Formula, Space group, System, Functional, Mean atomic volume [A^3/atom], measured
Ca2AuAl7, P4mm, -, r2SCAN meta-GGA, 20, -
rhombohedral Ti₂AlN, R3̄m, -, r2SCAN meta-GGA, 13, -
triclinic copper(II) orthovanadate (Cu₃V₂O₈), P1̄, -, r2SCAN meta-GGA, 12, volume = 11.98 Å³/atom (diffraction)
monoclinic TiMoSi₄, C2/m, -, r2SCAN+D3(BJ)-ATM, 14, -
rhombohedral MgSnSe₃, R3̄, -, PBEsol+SOC, 24, -
hexagonal lithium iodate (LiIO₃), P6₃, at a pressure of 10 GPa, r2SCAN meta-GGA, 11, LiIO3 (P63) at ambient pressure: volume = 13.44 Å³/atom (diffraction)
orthorhombic Ge₇C, Amm2, (001) in-plane biaxial strain of +1.6%, SOGGA, 20, -
chalcopyrite ZnSnP2, I-42d, +1.5% uniaxial strain along [110], DFT (PBEsol), 22, -
YPd6Sb, P4/mmm, -, DFT (PBEsol), 16, -
cubic InHgF₃, Pm3̄m, -, PET-MAD-S 1.6 (machine-learned potential), 19, -
CaMgAu2, P4/mmm, -, r2SCAN+SOC, 20, -
monoclinic Y₅Sc₃O₄, C2, -, DFT (PBEsol), 18, -